Calculated properties

hexagonal gallium monophosphide, +1.5% (11-20) biaxial strain | DFT (LDA) | volume per atom: 20.1 Å³/atom [expt.: unstrained GaP (F-43m): volume = 20.24 Å³/atom (diffraction)]
MgRuIrGa (F-43m) | hybrid DFT (HSE06) | average DOS within approximately ±0.2 eV of the Fermi level: 0.575 states/eV per atom | average electron speed at the Fermi level: 7.048 10⁵ m/s | isotropic shear modulus μ (Hill approximation): 98.19 GPa | Young's modulus (Voigt–Reuss–Hill average): 252.2 GPa | C<sub>11</sub>: 303.4 GPa | C<sub>12</sub>: 140.1 GPa
Mg8SeSTe6 (Pm), +2% uniaxial strain along [010], other dimensions held | hybrid DFT (HSE06) | theoretical E<sub>g</sub>: 3.20 eV
Mg<sub>2</sub>La<sub>3</sub>In (P4/mmm) | DFT (r2SCAN) (remark: doubtful: the average over energy may be far from the value at the Fermi level itself, and can even change the other way) | average DOS within approximately ±0.2 eV of the Fermi level: 1.154 states/eV per atom
Mg<sub>6</sub>S<sub>5</sub>Se (P-3m1) | HSE03 | theoretical min. direct gap: 3.678 eV
Cu<sub>2</sub>SnTe<sub>3</sub> (Imm2), -1.6% (001) biaxial strain | DFT (PBEsol) | average DOS within approximately ±0.2 eV of the Fermi level: 0.167 states/eV per atom | E<sub>strained</sub> − E<sub>unstrained</sub>: 2.794 meV/atom | mean in-plane normal stress in the tension-positive convention: -1.009 GPa
molybdenum dinitride (P6<sub>3</sub>/mmc), +2.4% [1-100] uniaxial strain, lateral dimensions fixed | hybrid DFT (HSE06) | theoretical min. direct gap: 1.473 eV
ordered Mg<sub>0.5</sub>Zn<sub>0.5</sub>S<sub>0.75</sub>Se<sub>0.25</sub> (Pm), under uniaxial strain of +1.6% in the [010] direction | PET-MAD-S 1.6 (machine-learned potential) | E<sub>strained</sub> − E<sub>unstrained</sub>: 1.218 meV/atom | σ<sub>uniaxial</sub> (tensile > 0): 1.109 GPa
Pb2SnSe2Te (P-3m1), +4.5% biaxial strain in the (10-10) plane | TM | volume per atom: 30.8 Å³/atom
D019 Fe3Sn (P63/mmc), -2.4% biaxial strain in the (0001) plane | MACE-MPA-0 (machine-learned potential) (remark: without LO-TO splitting) | highest optical phonon frequency at Γ: 211 cm^-1
ordered GaP<sub>0.125</sub>As<sub>0.625</sub>Sb<sub>0.25</sub> (R3m) | DFT (PBEsol) | formation energy from the elements: -0.24 eV per atom
AuCuZn<sub>4</sub> (C2/m) | PET-OMat-S (machine-learned potential) | isotropic shear modulus μ (Hill approximation): 23.02 GPa | Young's modulus (Voigt–Reuss–Hill average): 64.07 GPa | Poisson's ratio ν<sub>H</sub> in the Hill approximation: 0.392 | v<sub>L</sub> (polycrystal): 3.625 km/s | shear sound speed (polycrystalline): 1.530 km/s | Debye characteristic temperature from elastic data: 210.3 K
Cu<sub>2</sub>HOCl (P4mm) | rVV10 | minimum optical phonon frequency ω<sub>min</sub> at the Γ point (imaginary modes negative): -44.97 cm^-1
TlIrTe<sub>2</sub> (P-3m1) | DFT (PBEsol) | formation energy from the elements: -0.22 eV per atom
Zr<sub>6</sub>CN<sub>5</sub> (R32) | DFT (PBEsol) | formation energy from the elements: -1.32 eV per atom
PtAgCu<sub>2</sub> (I4/mmm) | DFT (r2SCAN) | formation energy from the elements: -0.06 eV per atom
alpha-PbO2-type SnO2 (Pbcn) | revM06 | theoretical min. direct gap: 5.448 eV [expt.: SnO2 (Pbcn): band gap = 3.74 eV (film, optical transmission)]
TiAu4 (I4/m), +0.8% biaxial strain in the (110) plane | DFT (r2SCAN) | minimum optical phonon frequency ω<sub>min</sub> at the Γ point (imaginary modes negative): 64.68 cm^-1
CaNiPdSi<sub>2</sub> (I-4m2) | DFT (PBEsol) | average DOS within approximately ±0.2 eV of the Fermi level: 0.567 states/eV per atom | isotropic shear modulus μ (Hill approximation): 51.94 GPa | Young's modulus (Voigt–Reuss–Hill average): 135.7 GPa | C<sub>11</sub>: 183.2 GPa | C<sub>12</sub>: 63.13 GPa | C<sub>13</sub>: 93.34 GPa
ordered Hf<sub>0.5</sub>Ti<sub>0.5</sub>PdW (Imm2), under uniaxial strain of +1.5% in the [010] direction | rev-vdW-DF2 | volume per atom: 17.0 Å³/atom
Ti2AgAl3 (P3m1) | DFT (r2SCAN) | a: 2.923 Å | lattice constant c: 13.52 Å | ρ<sub>calc</sub>: 4.722 g/cm³ | mean distance to the closest neighbouring atom: 2.795 Å
ordered Sc<sub>0.5</sub>Al<sub>0.5</sub>N (P3m1), under uniaxial strain of -2.25% in the [11-20] direction | WC | theoretical E<sub>g</sub>: 3.00 eV
La<sub>2</sub>Ir<sub>2</sub>Ag (Immm) | hybrid DFT (HSE06) | theoretical E<sub>g</sub>: 0.00 eV
Cd4S3Se (P3m1) | DFT (r2SCAN) | formation energy from the elements: -0.81 eV per atom